Calculated properties

[r2SCAN meta-GGA] P-phase sodium niobium oxide [Pbcm, no. 57]: unit-cell edge length a = 5.509 Å, unit-cell edge length b = 5.581 Å, c-axis lattice parameter = 15.471 Å; vs expt.: a = 3.915 Å (perovskite, on the paper's own axes)
[HSE06, Reuss's bound, as under hydrostatic pressure] rhodochrosite (manganese(II) carbonate): compression modulus = 102 GPa; vs expt.: bulk modulus 107 GPa (calcite structure, powder, 300 K, high-pressure energy-dispersive XRD)